Q: What does PBE give for Al1 N3 Sc2 in P-3m1, #164?
A: The bulk modulus K is 211 GPa.

Q: What does MACE-MPA-0 (machine-learned potential) give for La2Ag4TlCd in P4/mmm?
A: The bulk modulus K is 54 GPa.

Q: What does PBE+D3 give for As1 Ga3 Sb2 in I-4m2, #119?
A: The bulk modulus K is 53 GPa.

Q: What does PBE give for Mo1 Ni1 in P4/mmm, #123?
A: The bulk modulus K is 236 GPa.

Task: estimate the MACE-MPA-0 (machine-learned potential) result for InYAl4N6 in Cm.
Answer: bulk modulus K 152 GPa

Q: What does PET-OMAD-S (machine-learned potential) give for Al1 As3 In5 P3 in P3m1, #156?
A: The bulk modulus K is 61 GPa.

Q: What does PBE give for GaAlPSb in Pmm2?
A: The bulk modulus K is 59 GPa.

Task: estimate the PET-MAD-S 1.6 (machine-learned potential) result for Bi1 Sb1 Te3 in Cc, #9.
Answer: bulk modulus K 17 GPa

Task: estimate the MACE-MPA-0+D3(BJ) (machine-learned potential) result for Ga1 In1 S1 Se1 in P-6m2, #187.
Answer: bulk modulus K 28 GPa

Q: What does PET-MAD-S 1.6 (machine-learned potential) give for C1 V2 in P-3m1, #164?
A: The bulk modulus K is 213 GPa.

Q: What does PET-OMAD-S (machine-learned potential) give for SnGe in F-43m?
A: The bulk modulus K is 49 GPa.

Q: What does PET-MAD-S 1.6 (machine-learned potential) give for Al2 As4 B1 In1 in P3m1, #156?
A: The bulk modulus K is 73 GPa.

Task: estimate the MACE-MPA-0 (machine-learned potential) result for Cu1 Li1 O6 Pt2 in R32, #155.
Answer: bulk modulus K 159 GPa

Task: estimate the MACE-MPA-0 (machine-learned potential) result for AgAlSSe in R3m.
Answer: bulk modulus K 46 GPa

Q: What does PBE+D3(BJ) give for Bi1 Sb1 Se2 Te1 in R3m, #160?
A: The bulk modulus K is 40 GPa.
Experimentally, Bi1 Sb1 Se2 Te1 (alloy, R-3m) has a bulk modulus of 46.5 GPa (high-pressure X-ray diffraction).

Q: What does RPBE give for Br2 P1 Pb2 Rb1 in P-6m2, #187?
A: The bulk modulus K is 25 GPa.